Relaxed structures from a DFT study of 2H-WS2 (P63/mmc) with Cl on 1.56% of the S sites (5.7×10²⁰ cm⁻³); bulk layered crystal, periodic array of neutral dopants, at the undoped r2SCAN+rVV10 lattice

They can include metastable forms, forms that only their symmetry keeps from distorting, and reference structures, such as a clean host or a free molecule. Many lattices were held, and may come from another functional.

A doped cell (1 Cl, 63 S and 32 W atoms), relaxed in r2SCAN+rVV10 on the undoped crystal's lattice:
96
Lattice="0 0 12.4942 6.341 10.9829 0 -6.341 10.9829 0" pbc="T T T"
S 0 3.661 1.557
S -1.585 6.407 1.557
S 1.585 6.407 1.557
S -3.17 9.153 1.556
S 0 9.153 1.557
S 3.17 9.153 1.556
S -4.755 11.899 1.557
S -1.585 11.898 1.557
S 1.585 11.898 1.557
S 4.755 11.899 1.557
S -3.171 14.643 1.557
S 0 14.643 1.556
S 3.171 14.643 1.557
S -1.586 17.389 1.554
S 1.586 17.389 1.554
S 0 20.136 1.554
W 0 1.831 3.124
W -1.585 4.576 3.124
W 1.585 4.576 3.124
W -3.171 7.322 3.123
W 0 7.323 3.124
W 3.171 7.322 3.123
W -4.755 10.067 3.123
W -1.585 10.068 3.124
W 1.585 10.068 3.124
W 4.755 10.067 3.123
W -3.17 12.813 3.124
W 0 12.813 3.124
W 3.17 12.813 3.124
W -1.585 15.559 3.123
W 1.585 15.559 3.123
W 0 18.305 3.121
S 0 3.661 4.691
S -1.585 6.407 4.69
S 1.585 6.407 4.69
S -3.171 9.152 4.69
S 0 9.152 4.691
S 3.171 9.152 4.69
S -4.755 11.898 4.69
S -1.585 11.898 4.691
S 1.585 11.898 4.691
S 4.755 11.898 4.69
S -3.17 14.644 4.69
S 0 14.644 4.69
S 3.17 14.644 4.69
S -1.585 17.389 4.688
S 1.585 17.389 4.688
S 0 20.135 4.688
Cl 0 18.305 7.7
S 0 1.834 7.803
S -1.582 4.575 7.803
S 1.582 4.575 7.803
S -3.161 7.32 7.799
S 0 7.324 7.806
S 3.161 7.32 7.799
S -4.753 10.077 7.799
S -1.59 10.065 7.81
S 1.59 10.065 7.81
S 4.753 10.077 7.799
S -3.169 12.812 7.806
S 0 12.819 7.81
S 3.169 12.812 7.806
S -1.592 15.552 7.799
S 1.592 15.552 7.799
W 0 3.661 9.372
W -1.586 6.405 9.371
W 1.586 6.405 9.371
W -3.185 9.144 9.373
W 3.185 9.144 9.373
W 0 9.153 9.374
W -4.757 11.898 9.371
W -1.585 11.898 9.374
W 1.585 11.898 9.374
W 4.757 11.898 9.371
W -3.171 14.645 9.371
W 3.171 14.645 9.371
W 0 14.66 9.373
W -1.618 17.371 9.374
W 1.618 17.371 9.374
W 0 20.173 9.374
S 0 1.832 10.94
S -1.584 4.575 10.94
S 1.584 4.575 10.94
S -3.171 7.311 10.945
S 0 7.32 10.94
S 3.171 7.311 10.945
S -4.765 10.072 10.945
S -1.592 10.064 10.938
S 1.592 10.064 10.938
S 4.765 10.072 10.945
S -3.172 12.814 10.94
S 0 12.821 10.938
S 3.172 12.814 10.94
S -1.594 15.565 10.945
S 1.594 15.565 10.945
S 0 18.305 10.892

A doped cell (1 Cl, 63 S and 32 W atoms, net moment 1 μB), relaxed in r2SCAN+rVV10 on the undoped crystal's lattice:
96
Lattice="0 0 12.4942 6.341 10.9829 0 -6.341 10.9829 0" pbc="T T T"
S -0.001 3.661 1.556
S -1.585 6.406 1.557
S 1.583 6.407 1.555
S -3.17 9.153 1.555
S -0.001 9.153 1.556
S 3.169 9.153 1.554
S -4.756 11.9 1.555
S -1.585 11.898 1.556
S 1.584 11.899 1.556
S 4.755 11.9 1.555
S -3.172 14.643 1.555
S -0.001 14.643 1.555
S 3.171 14.644 1.557
S -1.586 17.39 1.553
S 1.585 17.39 1.554
S -0.001 20.136 1.553
W 0 1.831 3.122
W -1.585 4.576 3.123
W 1.585 4.576 3.122
W -3.171 7.323 3.121
W -0.001 7.322 3.123
W 3.169 7.323 3.12
W -4.756 10.068 3.119
W -1.586 10.068 3.123
W 1.584 10.068 3.122
W 4.755 10.068 3.12
W -3.171 12.813 3.122
W 0 12.813 3.123
W 3.17 12.814 3.123
W -1.586 15.559 3.119
W 1.585 15.559 3.121
W -0.002 18.306 3.119
S 0 3.661 4.689
S -1.587 6.408 4.689
S 1.585 6.407 4.687
S -3.172 9.152 4.688
S 0 9.153 4.689
S 3.171 9.152 4.687
S -4.756 11.898 4.687
S -1.586 11.899 4.689
S 1.585 11.898 4.689
S 4.755 11.898 4.687
S -3.171 14.644 4.687
S 0 14.645 4.688
S 3.169 14.645 4.689
S -1.588 17.388 4.682
S 1.584 17.39 4.685
S 0 20.138 4.682
Cl -0.144 18.388 7.588
S -0.002 1.835 7.801
S -1.588 4.578 7.821
S 1.58 4.575 7.801
S -3.188 7.304 7.831
S -0.01 7.322 7.809
S 3.142 7.324 7.793
S -4.744 10.071 7.796
S -1.59 10.06 7.812
S 1.582 10.07 7.807
S 4.74 10.091 7.793
S -3.167 12.811 7.802
S 0.004 12.821 7.812
S 3.165 12.821 7.809
S -1.583 15.547 7.796
S 1.592 15.584 7.831
W -1.602 17.39 9.339
W -0.009 20.15 9.339
W 0.003 3.659 9.374
W -1.577 6.409 9.39
W 1.582 6.406 9.369
W -3.178 9.141 9.378
W 3.175 9.15 9.364
W 0.001 9.15 9.376
W -4.757 11.898 9.363
W -1.584 11.897 9.371
W 1.588 11.898 9.376
W 4.754 11.901 9.369
W -3.171 14.645 9.363
W 3.173 14.636 9.39
W 0.005 14.656 9.378
W 1.648 17.354 9.469
S 0.004 1.826 10.936
S -1.574 4.57 10.949
S 1.591 4.575 10.936
S 0.013 7.323 10.947
S 3.184 7.311 10.927
S -4.776 10.064 10.925
S -1.589 10.069 10.938
S 1.592 10.064 10.938
S 4.772 10.061 10.927
S -3.172 12.814 10.932
S -0.003 12.816 10.938
S 3.176 12.801 10.947
S -1.593 15.578 10.925
S -0.002 18.306 10.886
S -3.134 7.329 10.984
S 1.597 15.524 10.984
